DFT results

| formula | space group | system | theory | remark | calculated band gap [eV] | measured |
|---|---|---|---|---|---|---|
| triclinic Mo2V2O11 | No. 1 | - | r2SCAN+rVV10 | - | 1.53 | - |
| orthorhombic perovskite GaGdO3 | - | - | DFT-HSE06 | - | 5.72 | - |
| trigonal Nb2PdBa3O9 | No. 164 | - | DFT-HSE06 | - | 3.14 | - |
| ZnBeS2 | I-42d | - | an optimally tuned hybrid with spin-orbit coupling | - | 4.77 | - |
| monoclinic Ca4BaSi2N6 | No. 15 | - | DFT-HSE06 | - | 3.21 | - |
| rhombohedral Tb3CeSe6 | No. 146 | - | DFT-HSE06 | 4f levels left out | 2.92 | - |
| orthorhombic Tm2SrO4 | No. 63 | - | DFT-HSE06 | 4f levels left out | 4.81 | - |
| monoclinic Ru27La8CaSi17C | No. 8 | - | DFT-r2SCAN | - | 0.00 | - |
| monoclinic GaCuSiTe4 | No. 7 | - | DFT-HSE06 | - | 1.46 | - |
| triclinic Sn3In4O12 | No. 2 | - | G0W0 with spin-orbit coupling | - | 3.06 | Sn3In4O12 (alloy, R-3): optical gap = 3.8 eV (film, UV absorption edge) |
| Hf5Pt2Cu3In3Sn2 | P63mc | - | DFT-HSE06 | - | 0.00 | - |
| tetragonal VAcO3 | No. 140 | - | DFT-HSE06 | - | 2.76 | - |
| spinel CdY2S4 | No. 227 | start: r²SCAN | GW (G0W0 from r2SCAN) | - | 2.70 | - |
| cubic Ga3Li3As4O12 | No. 220 | - | DFT-r2SCAN | - | 4.59 | - |
| Zn8Al7GeSiP7S8 | R3m | - | r2SCANh | - | 1.12 | - |
| hexagonal GaTi3CsSb4 | No. 191 | - | DFT-HSE06 | - | 0.00 | - |
| tetragonal In2ZnSiAs4 | No. 82 | - | an optimally tuned hybrid with spin-orbit coupling | - | 0.97 | - |
| tetragonal Mg2TeSe | No. 122 | - | DFT-HSE06 | - | 3.27 | - |
| monoclinic InCa4TlLi2O8 | No. 3 | - | DFT-HSE06 | - | 3.37 | - |
| Zn3SnAs2Te2 | P-4m2 | - | DD-r2SCANH with spin-orbit coupling | - | 1.00 | - |
| triclinic Al3O5H | No. 2 | - | DFT-r2SCAN | - | 6.43 | - |
| TaCu3Po3Se | R3m | - | DFT-HSE06 | - | 1.36 | - |
| tetragonal CoYSi3 | No. 107 | - | DFT-r2SCAN | - | 0.00 | - |
| Hf12PN15 | R3 | - | r2SCANh | - | 1.76 | - |
| rhombohedral PaAgO3 | No. 167 | - | DFT-HSE06 | - | 3.86 | - |
| orthorhombic Ga2CdSiN4 | No. 31 | - | HSEsol | - | 3.32 | - |
| BaTi2O5 | C2 | - | DFT-HSE06 | - | 3.80 | optical gap = 3.4 eV (roughly, at an unstated temperature, from the optical absorption edge, on a single crystal) |
| trigonal Ga18Lu17TlO54 | No. 156 | - | DFT-r2SCAN | - | 2.99 | - |
| Li2Ga2Ge2Si8Se3 | P-3m1 | - | r2SCAN+rVV10 | - | 0.00 | - |
| triclinic Nb9Ta3Al2Sc9CoO48 | No. 1 | - | DFT-r2SCAN | - | 1.20 | - |
| La6Sc4Ga3Al2BO24 | I-4 | - | DFT-HSE06 | - | 4.62 | - |
| ZnBeTe2 | Pna21 | - | an optimally tuned hybrid with spin-orbit coupling | - | 2.84 | - |